With HSE06, we obtain for Al2Co3Mo (P4/mmm, No. 123) (remark: doubtful: it includes the strain energy of another functional's geometry) a formation energy of -0.1 eV/atom.
Calculations on Pt5WZn4 (P4/mmm, No. 123) with PBEsol yield a volume of 14 Å³/atom.
Calculations on Zn2SnGeAs4 (I-4) with r²SCAN+D3(BJ) yield a mean electron effective mass of 0.04 m_e.
With r2SCAN, we obtain for PtAl4Si (R-3m) a lattice constant a of 4.226 Å, a lattice constant c of 20.37 Å, a density of 5.235 g/cm³, a mean distance to the nearest neighbour of 2.517 Å and a shortest distance between two atoms of 2.467 Å.
Calculations on B2 AlPt (Pm-3m, No. 221) with PBEsol yield a volume of 14 Å³/atom.
Calculations on AgCr2S4(0 0 1) (C2/m, No. 12) (5.3 Å thick film) with LDA (remark: doubtful) yield a net magnetic moment of 0.0 μB/atom.
Calculations on a neutral V_Ta center in FeS6Ta2 (C2/m, No. 12) (pure-element reservoirs, 27-atom supercell) with r2SCAN (remark: doubtful: it includes the strain energy of another functional's geometry) yield a formation energy of 6.2 eV.
With PBEsol, we obtain for Fe substituting for Ru in TiVRuSn (F-43m) (1 in 8) a density of states within about 0.4 eV of the Fermi level of 0.460 states/eV per atom, a spin polarisation near the Fermi level of -32.35 %, a net spin moment of the cell of 23.15 μB and a largest spin moment on one atom of 2.283 μB.
Calculations on PtSbTe(0 0 1) (P2_13, No. 198) (13.1 Å thick film) with PET-OMAD-S (machine-learned potential) yield a surface energy of 0.4 J/m2.
With BEEF-vdW, we obtain for Ag4Br4S3Sr4Te (I4mm, No. 107) a mean electron effective mass of 0.25 m_e.
With HSE06, we obtain for the (100) surface of Tl2ZnF4 (I4/mmm) (6.2 Å film) a calculated smallest direct gap of 3.983 eV.
Calculations on yttrium nickelate(0 0 1) (Pnma, No. 62) (10.3 Å thick film) with r2SCAN yield a work function of 5.6 eV.
Calculations on iridium(III) sulfide (Pbcn, No. 60) with vdW-DF2 yield a calculated smallest direct gap of 0.979 eV.
Calculations on a (001) slab of AlPd8 (ca. 8 Å thick, outermost aluminum exchanged for silicon) with r2SCAN yield a density of states within about 0.2 eV of the Fermi level of 1.137 states/eV per atom.
With LDA, we obtain for GaRh3(1 0 0) (Pmmn, No. 59) (8.7 Å thick film) a density of states within about 0.2 eV of the Fermi level of 1.178 states/eV per atom.
Calculations on a neutral V_Rh center (site 3 of 3) in InLa2Rh4Sn3 (P-4m2, No. 115) (pure-element reservoirs, 30-atom supercell) with PET-MAD-S 1.6 (machine-learned potential) yield a formation energy of 0.9 eV.
Calculations on AgS2Y(1 0 0) (P2/m, No. 10) (13.0 Å thick film) with r2SCAN yield an electron affinity of 2.8 eV.
Calculations on the (101) surface of V2RhPd2 (I4/mmm) (8.0 Å film) with PBEsol yield a net magnetic moment of 0.1 μB/atom.
Calculations on a neutral V_S center (next to 2 Cd and 4 Sn) in Cd4S5Sn (I4/mmm, No. 139) (pure-element reservoirs, 50-atom supercell) with PET-OMat-S (machine-learned potential) yield a formation energy of 1.2 eV.
With r2SCAN, we obtain for CaSnCd2O4 (Pmm2) a formation energy of -1.7 eV/atom.
With PBEsol, we obtain for RbIO3 (Pmn21) (remark: doubtful: two programs disagree under PBEsol) a formation energy of -1.1 eV/atom.
Calculations on CaCo2N2 (I4/mcm) with r2SCAN (remark: doubtful: the cell is unstable against strain in DFT) yield an elastic constant C11 of 134.6 GPa, an elastic constant C12 of 484.4 GPa, an elastic constant C13 of 27.10 GPa, an elastic constant C33 of 87.01 GPa and an elastic constant C44 of 2.92 GPa.
With MS0, we obtain for Y6BiSb2O6 (Fmmm) (remark: doubtful: it includes the strain energy of another functional's geometry) an energy of mixing from Y2BiO2 and Y2SbO2 in the I4/mmm structure of 0.583 meV/atom.
With r2SCAN, we obtain for a (001) film of Ca4LaSe5 (about 15 Å thick ({100} on the underlying cubic axes), with Mg for the outermost Ca) a density of states within about 0.2 eV of the Fermi level of 0.182 states/eV per atom.
Calculations on zinc metastannate (R-3c, No. 167) with PBEsol yield an onset of strong absorption (10 per μm) of 3.155 eV, a reflectance at 589 nm of 16.36 %, a refractive index at 589 nm of 2.339, an extinction coefficient at 589 nm of 0.192, a refractive index at 193 nm of 2.370 and an extinction coefficient at 193 nm of 0.839.
Calculations on orthorhombic silver gallium sulfide with HISS yield a calculated smallest direct gap of 2.913 eV. Experiment gives AgGaS2 (Pna21) a band gap of 2.7 eV (nanostructure, 295 K, optical absorption).
Calculations on BiIn3Se(1 0 0) (P2_1/m, No. 11) (19.5 Å thick film) with PBEsol yield a mean distance to the nearest neighbour of 2.891 Å, a distance between the film's outermost nuclei of 19.62 Å and a shortest distance between two atoms of 2.689 Å.
With r²SCAN+SOC, we obtain for C5Si4W (R3m, No. 160) (remark: doubtful: the cell's symmetry or starting geometry may have kept it from a lower structure) a density of states within about 0.4 eV of the Fermi level of 0.229 states/eV per atom.
Calculations on an Au_Pt center in Mg2PtSiSr (I4mm, No. 107) (1 out of 5) with HSE03 yield a density of states within about 0.4 eV of the Fermi level of 0.338 states/eV per atom.
With HISS, we obtain for the (100) surface of CdZn4S5 (Imm2) (7.7 Å film) a calculated band gap of 3.8 eV. In the lab, CdZn4S5 (alloy, F-43m) shows a band gap of 3.25 eV (film, 190 nm, optical absorption).
With r2SCAN, we obtain for Al6CoCu2Ru(11-20) (P3m1, No. 156) (8.2 Å thick film) a surface energy of 1.7 J/m2.
Calculations on CrMo2N4V(11-20) (P3m1, No. 156) (4.2 Å thick film) with r²SCAN+rVV10 yield a density of states within about 0.2 eV of the Fermi level of 0.600 states/eV per atom.